Calculated properties

[GGA-PBE] CoIrRu in Imm2, -2.4% [001] uniaxial strain, lateral dimensions fixed: DOS within ~0.2 eV of E_F = 1.107 states/eV per atom, ⟨v_F⟩ = 3.906 10⁵ m/s, spin polarization near the Fermi level = -18.55 %, largest local spin magnetic moment μ_spin = 0.852 Bohr magnetons, energy relative to the unstrained structure = 14.71 meV atom⁻¹, axial stress under uniaxial loading (tensile positive) = -15.41 GPa
[r2SCAN meta-GGA] GaBAsSb in P3m1: DOS within ~0.2 eV of E_F = 0.374 states/eV per atom, ⟨v_F⟩ = 8.916 10⁵ m/s
[LDA (VWN)] Sc5N4P in C2/m, -1% [010] uniaxial strain: DOS within ~0.2 eV of E_F = 0.087 states/eV per atom
[DFT-LDA] ordered Ga0.5Al0.5N in Pmn21: calculated band-gap energy = 2.9 eV
[GGA-PBE] iron sesquioxide (Fe2O3) in R-3c, +2% [11-20] uniaxial strain: total magnetic moment per atom = 0.4 μB per atom [measured: unstrained Fe2O3 (α (hematite), R-3c): saturation moment per atom = 0.002 μB (in a saturating field, along perpendicular to [111], weak ferromagnetic moment of canted antiferromagnet)]
[GGA-PBE] Cu3TeS3Cl in R3m: lattice constant a = 7.441 angstrom, c-axis length = 10.32 angstrom, calculated density = 4.530 g/cm3, mean nearest-neighbor separation = 2.331 angstrom, shortest Cu–neighbor distance in the first coordination shell = 2.288 angstrom, maximum first-shell bond length around copper = 2.472 angstrom [measured: a = 7.35, c = 10.387 Å (diffraction)]
[GGA-PBE] BiCu in P63/mmc: calculated density = 10.31 g/cm3, mean nearest-neighbor separation = 2.730 angstrom, lattice constant a = 4.417 angstrom, c-axis length = 5.197 angstrom, average Cu-site bond length (8 nearest neighbors) = 2.796 angstrom
[GGA-PBEsol] PbSnGe2 in P-4m2, ε_biax = -1.5% in the (110) plane: out-of-plane strain ε_⊥ for the (110) orientation = 1.491 %
[PET-OMat-S (machine-learned potential)] GaAuScHf in F-43m: Voigt–Reuss–Hill shear modulus = 20.60 GPa, E_VRH = 58.04 GPa, single-crystal elastic constant C11 = 112.6 GPa, single-crystal elastic constant C12 = 102.4 GPa, single-crystal elastic constant C44 = 47.03 GPa, Hill-averaged Poisson ratio = 0.409
[DFT-LDA] 3R-MoS2 in R3m: frequency of the lowest Γ-point optical mode (negative values denote imaginary frequencies) = 294.7 cm⁻¹
[DFT-LDA] ordered PdTeSe0.5S0.5 in P3m1, ordered P3m1 structure with 38% unlike-atom pairs: DOS within ~0.4 eV of E_F = 0.444 states/eV per atom, E − E(P3m1 order, 50% unlike pairs) = 9.973 meV atom⁻¹
[GGA-PBE] ordered Au2In0.5Ga0.5 in C2: DOS within ~0.2 eV of E_F = 0.289 states/eV per atom
[revPBE] ordered Ga0.5Al1.5O3 in R3 (remark: doubtful: it includes the strain energy of another functional's geometry): enthalpy of formation = -2.6 eV per atom
[r2SCAN meta-GGA] Al3P2As in Imm2: calculated smallest direct gap = 1.922 eV
[GGA-PBEsol] ordered Mg0.25Cd0.5Hg0.25S in P1, ordered P1 structure with 67% unlike-atom pairs: electron band mass = 0.14 m_e
[GGA-PBEsol] IrRu in P-6m2, ε_biax = -1% in the (0001) plane: DOS within ~0.2 eV of E_F = 0.865 states/eV per atom, ⟨v_F⟩ = 5.688 10⁵ m/s, energy relative to the unstrained structure = 7.118 meV atom⁻¹, direction-averaged in-plane stress σ_ip (positive for tension) = -8.231 GPa
[SevenNet-0 (machine-learned potential)] TiW2N3 in P-6m2: atomic volume = 10 Å³/atom
[AM05] Ti3TaSi8 in Cm, +3.6% uniaxial strain along [010]: DOS within ~0.4 eV of E_F = 0.340 states/eV per atom
[PBE+U] NiOs2O6 in R-3m: largest local spin magnetic moment μ_spin = 1.720 Bohr magnetons
[GGA-PBE] aluminium diboride (AlB2) in P6/mmm: lattice constant a = 3.010 angstrom, c-axis length = 3.287 angstrom, calculated density = 3.130 g/cm3, mean nearest-neighbor separation = 1.956 angstrom [measured: a = 3.005, c = 3.253 Å, density = 3.17 g/cm³ (hexagonal, X-ray)]
[PET-OMat-S (machine-learned potential)] TiGe in F-43m (remark: without LO-TO splitting): highest Γ-point phonon frequency = 246 cm⁻¹
[r2SCAN meta-GGA] NiCoFe4 in Pm (remark: doubtful: it includes the strain energy of another functional's geometry): enthalpy of formation = -0.1 eV per atom
[PBEsol0] scandium orthoniobate (ScNbO4) in I-4m2: calculated band-gap energy = 4.2 eV [measured: ScNbO4 (P2/c): optical gap = 4.8 eV (from a fit with excitons, not a Tauc plot, at room temperature, by diffuse reflectance, on a powder)]
[GGA-PBE] ordered WSe1.5S0.5, freestanding sheet, uniaxial strain of +3% parallel to the shortest primitive vector, no Poisson relaxation: mean nearest-neighbor separation = 2.484 angstrom, out-of-plane distance between the outermost atoms = 3.417 angstrom, shortest W–neighbor distance in the first coordination shell = 2.411 angstrom, maximum first-shell bond length around tungsten = 2.573 angstrom